Calculated properties

Formula	Symmetry	System	Theory	Result	experiment
KCoO2	I-42d	-	r²SCAN+U	volume 14.8 Å³ per atom	KCoO2 (P4/nmm): volume = 14.36 Å³/atom (diffraction)
LiTe2O4Cl	P4/mmm	(110) face	r²SCAN+rVV10	E_vac − E_VBM (semilocal DFT) 6.46 eV; electron affinity Eea calculated with a semilocal XC functional 5.89 eV	-
BaAcTe2	R-3m	-	DFT-r2SCAN	volume 40.3 Å³ per atom	-
beta-magnesium molybdate	-	-	G0W0@r²SCAN (with r²SCAN's spin-orbit coupling added)	calculated energy difference between the lowest direct and fundamental quasiparticle gaps (G₀W₀ including spin–orbit coupling) 0.04 eV	-